Calculations on monoclinic Ti₂PdPtSi₄ (Pm) with MACE-MPA-0 (machine-learned potential) (remark: doubtful: it relaxed to a cell whose proportions differ from the given one's by over 8%) yield a formation enthalpy of -0.50 eV/atom.
Experiment gives unstrained Si (Fd-3m) a volume of 20.02 Å³/atom (300 K, diffraction). Calculations on β-tin Si (I41/amd) (+4.5% uniaxial strain along [110]) with GFN1-xTB (tight binding) yield a volume per atom of 17.3 Å^3/atom.
Calculations on monoclinic PtPdNi₂Ge₄ (Pm) with GGA-PBEsol yield a volume per atom of 14.7 Å^3/atom.
In the lab, ZnS (P63mc) shows a = 3.814, c = 12.46 Å (4H). In the lab, ZnS (phase not stated) shows a density of 4100 kg/m³, or 4.1 g/cm³ (Ag-activated scintillator). Calculations on 4H-ZnS (P6₃mc) with GGA-PBE yield a unit-cell parameter a of 3.847 Å, a unit-cell edge length c of 12.59 Å, a theoretical density of 4.011 g/cm3 and a ⟨dNN⟩ of 2.357 Å.
Measurements on GeS (Pnma) find a formation enthalpy of -69 kJ/mol (298 K). With r²SCAN, we obtain for GeS (F-43m) (remark: doubtful: it includes the strain energy of another functional's geometry) a formation enthalpy of 0.14 eV/atom.
With GGA-PBEsol, we obtain for trigonal Hf₃Fe₆Sn₂C (P3̄m1) (on the lattice of Ti3Fe6Sn2C) a ⟨dNN⟩ of 2.370 Å and an average distance from the Hf site to its first coordination shell of 2.469 Å.
With GFN1-xTB (tight binding), we obtain for trigonal ordered Si₂.₅Ge₀.₅C₂ (P3m1) (at 16 GPa) a volume per atom of 12.0 Å^3/atom.
With GFN1-xTB (tight binding), we obtain for rhombohedral ordered Sn₀.₃Si₀.₂Ge₀.₅ (R3m) (+1.6% uniaxial strain along [0001]) a volume per atom of 26.2 Å^3/atom.
Calculations on a sheet of Cd2ZnCl6 with HSE06@PBE yield an ionization potential of 8.91 eV.
Calculations on rhombohedral ordered Ga₀.₂₅Al₀.₇₅As (R3m) with LDA yield a formation enthalpy of -0.43 eV/atom.
Calculations on trigonal PdFe₂Co (P3m1) with MACE-MPA-0 (machine-learned potential) yield a c44 of 38.45 GPa, a Poisson's ratio (Hill) of 0.379, a longitudinal sound velocity vl (polycrystalline) of 4.952 km/s, a transverse elastic wave velocity in the polycrystal of 2.189 km/s and a Debye temperature derived from elastic moduli of 313.4 K.
With PET-MAD-S 1.6 (machine-learned potential), we obtain for HfNb2WN4 (Pmm2) (+1.5% biaxial strain in the (001) plane, other dimensions held) an E_strain of 8.944 meV atom⁻¹ and an average in-plane stress (tensile positive) of 8.487 GPa.
With GGA-PBEsol, we obtain for tausonite (SrTiO₃) a lowest zone-center optical phonon frequency (negative if imaginary) of -72.32 cm-1.
With PET-OMat-S+D3(BJ) (machine-learned potential), we obtain for monoclinic Mg₂ZnCl₆ (C2/m) a volume per atom of 21.8 Å^3/atom.
With GFN1-xTB (tight binding), we obtain for Ge9C (R3m) a lowest zone-center optical phonon frequency (negative if imaginary) of 32.04 cm-1.
Calculations on a sheet of Cr2I2ClBr3 (-0.5% biaxial strain in its plane) with SCAN yield a magnetic moment per atom of 0.75 μB per atom.
Calculations on O3-type NaCoO₂ with GGA-PBEsol (remark: doubtful) yield a mean high-frequency relative permittivity of 8.170 and a polarization-averaged long-wavelength refractive index of 2.858.
With r²SCAN, we obtain for Ni4SnSi3 (R3) a formation enthalpy of -0.18 eV/atom.
Calculations on rhombohedral PbCdSeTe (R3m) with LDA yield a directionally averaged hole effective mass (harmonic mean) of 0.727 mₑ.
With HSE06@PBE, we obtain for rhombohedral ordered Ba₀.₅Ca₀.₅F₂ (R3̄m) (on the lattice of SrCaF4) a calculated min. direct gap of 9.298 eV.
In the lab, CaF2 (Fm-3m) shows a volume of 13.50 Å³/atom (100 K, diffraction). With r²SCAN+rVV10, we obtain for cubic CaF₂ a volume per atom of 13.3 Å^3/atom.
With GGA-PBE, we obtain for RhPtCuAl (F-43m) (at 9 GPa) a volume per atom of 13.7 Å^3/atom.
As measured, Ba2BiTaO6 (R-3) has a band gap of 3.2 eV (film, 40 nm, optical absorption). With BLYP, we obtain for monoclinic Ba₂BiTaO₆ a calculated band-gap energy of 2.65 eV.
With HSE, we obtain for orthorhombic La₃CeO₄ (Amm2) (at 15 GPa) a magnetic moment per atom of 0.62 μB per atom.
Experiment gives Mn3ZnC (Pm-3m) an ordered moment of 1.6 μB (cubic, for Mn, ferromagnetic cubic phase, between 233 K and 380 K). Calculations on cubic antiperovskite Mn₃ZnC with r²SCAN yield a density of states N(E) averaged over approximately EF ± 0.2 eV of 0.470 states/eV per atom, a spin polarization P close to the Fermi level of 2.96 % and a maximum local spin moment of 3.166 Bohr magnetons.
Calculations on monoclinic Nb₃Si₅C₄Ge₄ (Pm) with GGA-PBEsol yield a volume per atom of 13.7 Å^3/atom.
With GGA-PBE, we obtain for tetragonal Ba₂TiSnO₆ (P4/mmm) a formation enthalpy of -2.63 eV/atom.
As measured, HgS (F-43m) has an optical gap of 0.54 eV (film, absorption edge from transmission and reflection). With PBEsol+U, we obtain for beta-HgS (F4̄3m) a calculated band-gap energy of 0.00 eV.
With MACE-MPA-0+D3(BJ) (machine-learned potential), we obtain for trigonal Sn₄ZrSe₁₀ (P3̄m1) a volume per atom of 25.5 Å^3/atom.
With PET-OMAD-S (machine-learned potential), we obtain for monoclinic ordered Ba₀.₅Ca₀.₅Si₂ (P2/m) (+2% uniaxial strain along [010], other dimensions held) an E_strain of 3.053 meV atom⁻¹ and a uniaxial tensile stress (negative in compression) of 2.076 GPa.
With PET-OMAD-S (machine-learned potential), we obtain for tetragonal Cs₂AuPCl₆ (P4/mmm) a bulk modulus B0 of 30 GPa.
Calculations on ZrMoSi (P-62m) with GGA-PBE (remark: doubtful: it includes the strain energy of another functional's geometry) yield a formation enthalpy of -0.65 eV/atom.